Calculated properties

Calculations on a neutral tellurium vacancy (site 1 of 2) in Mo2 S1 Se1 Te2 (#6) (36-atom cell) with HSE06 hybrid DFT yield a calculated maximum gap around the Fermi energy of 0.888 eV and a calculated energy gap between occupied and unoccupied states of 0.888 eV. With HSE06 hybrid DFT, we obtain for Mg2SiO4 (Cmc21) a calculated maximum gap around the Fermi energy of 6.795 eV and a calculated energy gap between occupied and unoccupied states of 6.795 eV. As measured, Mg2SiO4 (Pnma) has an optical gap of 8.4 eV (optical absorption and reflectivity).